- trigonal La2S2Se in P-3m1, No. 164: HSE06+D3(BJ) calculated smallest direct gap 2.969 eV
- trigonal B2NP in P3m1, No. 156, -0.5% uniaxial strain along [1-100]: GFN1-xTB (tight binding) lowest optical phonon at the zone centre (negative if imaginary) 267.0 cm⁻¹
- Al6PAs2Sb3 in P3m1, +1.5% biaxial strain in the (0001) plane: PBEsol hole mass (harmonic mean over directions) 0.241 m_e, energy relative to the unstrained cell 4.566 meV/atom, mean in-plane stress, positive in tension 1.896 GPa
- hexagonal BeCe2As2Te in P-6m2, No. 187: SevenNet-l3i5 (machine-learned potential) (remark: doubtful: it relaxed to a cell whose proportions differ from the given one's by over 8%) volume 31.2 Å³/atom
- cubic PbTiO3 in Pm-3m, No. 221, started as Pm-3m: LDA+U volume 12.0 Å³/atom [measured: PbTiO3 (P4mm): volume 12.62 Å³/atom (298 K, diffraction)]
- Ba3Cr2O5F2 in I4/mmm: PBE+U formation energy -3.04 eV/atom
- orthorhombic Si2GeO6 in C222, No. 21, +0.8% uniaxial strain along [100]: rigid-ion Morse (force field) energy relative to the unstrained cell 0.352 meV/atom, uniaxial stress, positive in tension 0.953 GPa
- Zr2NTe in Pmm2, +3% biaxial strain in the (100) plane: PBE longest distance from Zr to its first shell of neighbours 2.500 Å, strain normal to the (100) plane -1.680 %
- monoclinic GaAlO3 in Cm, No. 8, -2% biaxial strain in the (010) plane: PBE energy relative to the unstrained cell 10.31 meV/atom, mean in-plane stress, positive in tension -7.845 GPa
- tetragonal InHF2 in P4/mmm, No. 123: PBE calculated band gap 0.99 eV
- Sc2Sb2SeTe5 in Cm: PBE+D3(BJ) mean distance from the Sc site to its 6 nearest neighbours 2.921 Å
- TaHfCN in P3m1: PBEsol lowest optical phonon at the zone centre (negative if imaginary) 90.23 cm⁻¹
- SiC3 in P-4m2: GW (G₀W₀@PBE) calculated smallest direct gap 2.740 eV
- orthorhombic FeMn2Pt in Pmmm, No. 47: PBEsol (remark: not the ground state; doubtful) formation energy -0.08 eV/atom
- rhombohedral In2GaAlS6 in R3, No. 146: SevenNet-l3i5 (machine-learned potential) formation energy -0.63 eV/atom
- monoclinic Li2ZrO3 in C2/c, +1.5% biaxial strain in the (001) plane: PBE volume 10.6 Å³/atom
- Ag2S in Cmcm, -1.5% biaxial strain in the (001) plane: RPBE volume 22.9 Å³/atom [measured: unstrained Ag2S (P21/c): volume 18.90 Å³/atom (diffraction)]
- orthorhombic AgGaOS in Pmm2, No. 25, -3.6% biaxial strain in the (010) plane: r²SCAN+D3(BJ) density of states within about 0.2 eV of the Fermi level 0.084 states/eV per atom
- Pb2SSe in R-3m, at 2 GPa: rev-vdW-DF2 calculated band gap 0.24 eV [measured: PbS0.5Se0.5 (alloy, Fm-3m) at ambient pressure: band gap 0.33 eV (300 K)]
- orthorhombic V6BC3 in Amm2, No. 38: PBEsol formation energy -0.56 eV/atom
- cubic HfN in Fm-3m, No. 225, on the lattice of InN: PBEsol density of states within about 0.2 eV of the Fermi level 0.337 states/eV per atom, mean Fermi velocity 10.12 10⁵ m/s, shear modulus (Hill average) 128.0 GPa, elastic constant C12 82.66 GPa, elastic constant C44 106.0 GPa, transverse speed of sound in a polycrystal 3.163 km/s [measured: unstrained HfN (cubic, Fm-3m): shear modulus 202 GPa; unstrained HfN (rock salt, Fm-3m): C12 119 GPa, C44 150 GPa]
- rhombohedral AgZn in R-3m, No. 166: rSCAN (remark: doubtful) mean Fermi velocity 12.64 10⁵ m/s
- tetragonal GePb3 in P-4m2, No. 115: PBE density of states within about 0.2 eV of the Fermi level 0.319 states/eV per atom, mean Fermi velocity 6.034 10⁵ m/s, shear modulus (Hill average) 9.58 GPa, Young's modulus (Hill average) 26.01 GPa, elastic constant C11 43.74 GPa, elastic constant C12 20.76 GPa
- tetragonal BaCaZr2O6 in P4/mmm, No. 123: AM05 electron effective mass 0.50 m_e
- rhombohedral BiGaS3 in R3c, No. 161: PBE0@PBE calculated smallest direct gap 2.189 eV
- B2 CoAl in Pm-3m, No. 221: PBE volume 11.6 Å³/atom
- trigonal InBNSb in P3m1, No. 156: PBE calculated band gap 0.00 eV
- tetragonal ZnCuO2 in P4/mmm, No. 123, on the lattice of ZnCdO2: r2SCAN density of states at the Fermi level 0.245 states/eV per atom, mean Fermi velocity 4.421 10⁵ m/s, spin polarisation near the Fermi level -99.35 %, largest spin moment on one atom 0.620 μB
- cubic BaSrHfNbO6 in F-43m, No. 216: PBE density of states within about 0.2 eV of the Fermi level 0.220 states/eV per atom
- Li4OI2, nanosheet, +0.75% biaxial strain in its plane: MS2 electron affinity 1.15 eV
- beta-Ge3N4 in P63/m, No. 176, +1.5% biaxial strain in the (0001) plane, other dimensions held: PBE0@PBE calculated smallest direct gap 3.753 eV
- rhombohedral AgAl in R-3m, No. 166, +1.2% biaxial strain in the (0001) plane: PBEsol volume 16.5 Å³/atom